monoclinic CoBaTeO₅ (space group C2/c, no. 15) | r²SCAN+U | magnetic moment: 0.0 μB per atom
orthorhombic UPd₃Cs₂S₆ (space group Fmmm, no. 69) | r²SCAN+rVV10 | magnetic moment: 0.2 μB per atom
double perovskite ReCa₃O₆ | r2SCAN meta-GGA | magnetic moment: 0.0 μB per atom
CsVCl3 (space group P63/mmc) | r²SCAN+U+rVV10 | magnetic moment: 0.0 μB per atom
mawbyite (PbFe₂As₂O₁₀H₂) | r²SCAN+U | magnetic moment: 0.0 μB per atom
monoclinic CoCsF₃ (space group C2/m, no. 12) | r²SCAN+U | magnetic moment: 0.0 μB per atom
rhombohedral CoGeF₆ (space group R3̄, no. 148) | r²SCAN+U | magnetic moment: 0.0 μB per atom
rhombohedral CoLa₂Ba₂Te₂O₁₂ (space group R3̄, no. 148) | r²SCAN+U | magnetic moment: 0.0 μB per atom; vs lab value: saturation moment per atom 0.1105 μB (powder, in a saturating field, 1.3 K, pulsed-field magnetisation)
monoclinic NiAgBaF₆ (space group C2, no. 5) | r²SCAN+U | magnetic moment: 0.0 μB per atom
cubic IrEuP (space group P2₁3, no. 198) | r2SCAN meta-GGA | magnetic moment: 2.3 μB per atom
triclinic V₂P₄S₁₃ (space group P1̄, no. 2) | r²SCAN+rVV10 | magnetic moment: 0.0 μB per atom
cubanite (Fe₂CuS₃) | r2SCAN meta-GGA | magnetic moment: 0.0 μB per atom
monoclinic MoSr₄O₆ (space group C2/c, no. 15) | r²SCAN+U | magnetic moment: 0.0 μB per atom
tetragonal dimanganese arsenide (space group P4/nmm, no. 129) | r2SCAN meta-GGA | magnetic moment: 0.0 μB per atom
monoclinic TiMn₂Se₆ (space group C2/m, no. 12) | r²SCAN+rVV10 | magnetic moment: 0.0 μB per atom
cubic magnesium thiochromite (space group Fd3̄m, no. 227) | r2SCAN meta-GGA | magnetic moment: 0.9 μB per atom
Ba2BiFeS5 (space group Pnma) | r²SCAN+rVV10 | magnetic moment: 0.0 μB per atom
tetragonal FeK₂P₂O₇ (space group P4̄2₁m, no. 113) | r²SCAN+U | magnetic moment: 0.0 μB per atom
orthorhombic RbVH₂P₂O₆ (space group Cmc2₁, no. 36) | r²SCAN+U | magnetic moment: 0.2 μB per atom
CaVF6 (space group P-1) | r²SCAN+U | magnetic moment: 0.1 μB per atom
Bi3FeO6 (space group Cmc21) | r²SCAN+U | magnetic moment: 0.0 μB per atom
orthorhombic CoRb₂S₂ (space group Ibam, no. 72) | r²SCAN+rVV10 | magnetic moment: 0.0 μB per atom
trigonal SnFe₂Sr₃O₉ (space group P3̄m1, no. 164) | r²SCAN+U | magnetic moment: 0.5 μB per atom
rhombohedral OsLiF₆ (space group R3̄, no. 148) | r2SCAN meta-GGA | magnetic moment: 0.0 μB per atom